Computed values

crystal, space group, case, experimental value, functional, remark, result
orthorhombic ordered Ge0.375Si0.625, Pmm2, +3% biaxial strain in the (001) plane, -, PBEsol, without LO-TO splitting, top zone-centre optical mode 451 cm^-1
orthorhombic ordered Mg0.5Zn0.5Se0.25Te0.75, Fmm2, -0.5% uniaxial strain along [100], -, PBEsol, -, atomic volume 28.7 Å³/atom
CoNi3Si8, Pmmm, at 5 GPa, -, LDA, -, theoretical band-gap energy 0.00 eV
TaMoSe4, P-6m2, +0.8% uniaxial strain along [11-20], -, PBEsol, -, density of states within about 0.2 eV of the Fermi energy 0.425 states/eV per atom
rhombohedral TiNbC2, R-3m, -, -, LAK, -, theoretical band-gap energy 0.00 eV
monoclinic ordered W0.25Mo0.75S1.5Se0.5, Cm, -, -, PBE0@PBE, -, theoretical minimum vertical band gap 2.672 eV
orthorhombic MnFeNi, Imm2, -1.2% biaxial strain in the (001) plane, -, vdW-DF-cx, doubtful, mean Fermi velocity ⟨vF⟩ 2.205 10⁵ m/s
TiZr2Al, R-3m, -, -, EAM (force field), -, atomic volume 20.5 Å³/atom
rhombohedral ordered Mg0.2Zn0.8S0.8Se0.2, R3m, +0.75% uniaxial strain along [1-100], -, PBEsol, -, me* 0.16 mₑ
hexagonal ordered W0.5Mo0.5SeTe, P-6m2, +1% biaxial strain in the (0001) plane, -, GLLB-SC, -, theoretical band-gap energy 0.32 eV
tetragonal Ga3P2Sb, I-4m2, -4.5% biaxial strain in the (110) plane, -, PET-MAD-S 1.6+D3(BJ) (machine-learned potential), -, energy difference ΔE with respect to the unstrained lattice 35.45 meV atom⁻¹; avg. in-plane stress (+ = tension) -5.968 GPa
InGaAlN3, Cm, -, -, PBEsol, doubtful, mh* (harmonic average over directions) 0.395 mₑ
MgSiO3 perovskite, -, -, "density 4.108 g/cm³ (orthorhombic perovskite, single crystal, 298 K), a = 4.931, b = 6.899, c = 4.778 Å (diffraction, on the paper's own axes)", LDA, -, mass density 4.183 g/cm³; average nearest-neighbor distance ⟨dNN⟩ 1.823 Å; cell parameter a 4.903 Å; unit-cell edge length b 6.855 Å; unit-cell edge length c 4.743 Å; minimum pair distance r_min around Mg sites 2.001 Å
Cu2Al3, P-3m1, -1.6% biaxial strain in the (0001) plane, -, PET-OMat-S (machine-learned potential), -, energy difference ΔE with respect to the unstrained lattice 5.592 meV atom⁻¹; avg. in-plane stress (+ = tension) -3.856 GPa
cubic WS3, Pm-3m, "+4.5% biaxial strain in the (001) plane, other dimensions held", -, PBEsol, without LO-TO splitting, top zone-centre optical mode 347 cm^-1
orthorhombic ordered Ge0.25Si0.75, Imm2, +1.5% biaxial strain in the (010) plane, -, Tersoff (force field), -, energy difference ΔE with respect to the unstrained lattice 5.860 meV atom⁻¹; avg. in-plane stress (+ = tension) 2.970 GPa
orthorhombic NaNiGeO4, P212121, -, -, PBE+U, -, cell parameter a 7.327 Å; unit-cell edge length b 7.448 Å; unit-cell edge length c 7.718 Å
monoclinic ordered Mg0.5Zn0.5Br2, P2/m, -, -, HSE06@PBE, -, theoretical band-gap energy 4.44 eV
trigonal CSi7, P3m1, -, -, r2SCAN, -, mass density 2.456 g/cm³; average nearest-neighbor distance ⟨dNN⟩ 2.181 Å; cell parameter a 3.661 Å; unit-cell edge length c 12.15 Å; average nearest-neighbor distance at the 4-coordinate C site 2.119 Å
trigonal TiSnSi2O8, P3, P3 order with 88% unlike pairs, -, r2SCAN, doubtful: it includes the strain energy of another functional's geometry, ΔE relative to the P3 ordered structure (25% unlike pairs) -13.58 meV atom⁻¹
luzonite-type In0.25Ga0.75N, -, -, -, LDA, -, softest optical mode frequency at q = 0 (negative if unstable) 151.7 cm^-1
orthorhombic K2S3, Cmc21, "+3% biaxial strain in the (001) plane, other dimensions held", -, PBEsol, without LO-TO splitting, top zone-centre optical mode 449 cm^-1
monoclinic Nb2AlN3, C2/m, -, -, PBEsol, -, average nearest-neighbor distance at the 6-coordinate Al site 2.023 Å
3R-WS2, -, "-3.6% biaxial strain in the (0001) plane, other dimensions held", "unstrained WS2 (3R, R3m): optical gap 2.07 eV", HSE06@PBE, -, theoretical band-gap energy 1.33 eV
matlockite-type SrFBr, P4/nmm, +3.6% shear strain between [001] and [110], -, PBEsol, -, average nearest-neighbor distance ⟨dNN⟩ 2.705 Å; d_min(F–first shell) 2.481 Å; first-shell F bond distance (max.) 2.509 Å
trigonal GaSbBr, P-3m1, -, -, LDA, -, density of states within about 0.2 eV of the Fermi energy 0.405 states/eV per atom
w-InN, -, -0.5% biaxial strain in the (11-20) plane, "InN (F-43m): highest zone-centre phonon 457 cm⁻¹ (film, Raman scattering)", PW91, without LO-TO splitting, top zone-centre optical mode 533 cm^-1
rhombohedral PbSiAs2, R3m, -, -, PET-OMat-S (machine-learned potential), doubtful: it includes the strain energy of another functional's geometry, E_f 0.09 eV per atom
Ba2TaSnO6, P4/mmm, -, -, r2SCAN, -, mass density 7.388 g/cm³; average nearest-neighbor distance ⟨dNN⟩ 2.203 Å; cell parameter a 6.029 Å; unit-cell edge length c 4.145 Å; average nearest-neighbor distance at the 12-coordinate Ba site 2.990 Å
monoclinic TiVGeSi3, C2, -, -, PBE, -, density of states within about 0.2 eV of the Fermi energy 0.352 states/eV per atom
orthorhombic ordered Hf0.5Zr0.5SiO4, Pmmm, -, -, r2SCAN, -, atomic volume 10.4 Å³/atom
PbCuHfO4, I4mm, on the lattice of BaCuHfO4, -, PBEsol, -, average nearest-neighbor distance ⟨dNN⟩ 2.085 Å; average nearest-neighbor distance at the 8-coordinate Pb site 2.781 Å